Computed values

| compound | space group | system | method | remark | result | measured |
|---|---|---|---|---|---|---|
| ZrMnAu2Se4 | Fmm2 | - | PBEsol+DMFT | - | largest lasting moment of a d shell in the paramagnet 4.731 μB; largest instantaneous moment of a d shell 4.761 μB | - |
| AgNi2Pt3 | P4/mmm | - | MS0 | - | net moment 0.49 μB per atom | - |
| ordered SnSi1.5Ge0.5C2 | P3m1 | uniaxial strain ε = -0.5% along [11-20] | DFT (PBEsol) | - | volume 14.4 Å³ per atom | - |
| SnHfSe2Te2 | P-3m1 | - | DFT-LDA | doubtful: it includes the strain energy of another functional's geometry | energy of formation -0.56 eV per atom | - |
| NbVRh4Sn2 | Cmmm | - | PET-OMat-S (machine-learned potential) | not the ground state | shear modulus (Hill average) 71.88 GPa; Young's modulus (Hill average) 191.0 GPa; highest zone-centre vibration of the computed cell 247.6 cm⁻¹; energy of mixing from VRh2Sn and NbRh2Sn in the I4/mmm structure 1.119 meV/atom; Poisson's ratio (Hill average) 0.328; longitudinal speed of sound in a polycrystal 5.230 km/s | - |
| Ni4LiSb | F-43m | - | DFT-LDA | - | energy of formation -0.14 eV per atom | - |
| ordered NaSn0.5Ge0.5Cl3 | R3 | - | r²SCAN50 | - | calculated band gap 7.07 eV | - |
| Ti2GeO | R3m | - | DFT-LDA | - | volume 12.2 Å³ per atom | - |
| Ru2YGeSi | I4mm | (001)-plane biaxial strain: +2% | optB86b-vdW | - | energy relative to the unstrained cell 10.93 meV/atom; mean in-plane stress, positive in tension 5.188 GPa | - |
| Al3Se2S2 | C2/m | - | HSEsol | - | volume 18.5 Å³ per atom | - |
| FeCo2Ga | Fm-3m | - | PET-OMat-S (machine-learned potential) | - | volume 11.7 Å³ per atom | volume = 11.80 Å³/atom (diffraction) |
| Al3PSb2 | P3m1 | - | PET-OMAD-S (machine-learned potential) | - | volume 26.0 Å³ per atom | - |
| Ti3Mo | Immm | - | DFT (PBEsol) | - | volume 16.1 Å³ per atom | - |
| CuSrO2 | Cmmm | - | r2SCAN meta-GGA | - | volume 13.2 Å³ per atom | - |
| ordered Sn0.5Ge0.25Si0.25 | P3m1 | - | DFT (PBEsol) | - | density of states within about 0.2 eV of the Fermi level 0.170 states/eV per atom; shear modulus (Hill average) 26.58 GPa; Young's modulus (Hill average) 68.63 GPa; elastic constant C11 86.83 GPa; elastic constant C12 43.24 GPa; elastic constant C13 28.60 GPa | - |
| Ba2SbZnN | P4/mmm | - | HISS | - | density of states within about 0.2 eV of the Fermi level 0.365 states/eV per atom | - |
| SnMgCa | F-43m | - | r2SCAN meta-GGA | - | density 3.350 g/cm³; mean distance to the nearest neighbour 3.089 Å; lattice constant a 7.134 Å; mean distance from the Sn site to its 8 nearest neighbours 3.089 Å | - |
| Mn2Ba3S6 | I4/mmm | - | PET-OMat-S (machine-learned potential) | - | bulk modulus 48 GPa | - |
| CoRuVSi3 | R3m | - | SevenNet-0 (machine-learned potential) | - | volume 14.4 Å³ per atom | - |
| Ti4InGeC2 | P-6m2 | - | r2SCAN meta-GGA | - | density 5.908 g/cm³; mean distance to the nearest neighbour 2.308 Å; lattice constant a 3.111 Å; lattice constant c 13.52 Å; mean distance from the Ge site to its 12 nearest neighbours 2.929 Å | - |
| CV2 | P-3m1 | -1.2% uniaxial strain along [11-20] | HISS | - | lowest optical phonon at the zone centre (negative if imaginary) 209.0 cm⁻¹ | - |
| ordered Cd0.2Zn0.8S | R3m | lattice fixed to that of CdZn4Se5 | HSE06 hybrid DFT | - | calculated smallest direct gap 2.251 eV | Cd0.2Zn0.8S (alloy, F-43m): band gap = 3.25 eV (film, 190 nm, optical absorption) |
| CuCaF6 | R-3 | - | SevenNet-l3i5 (machine-learned potential) | - | energy of formation -2.19 eV per atom | - |
| diamond (C) | - | [001]–[110] shear strain: +1.12% | DFT-LDA | - | static permittivity 5.8 | unstrained C (Fd-3m): static permittivity = 5.7 (roughly) |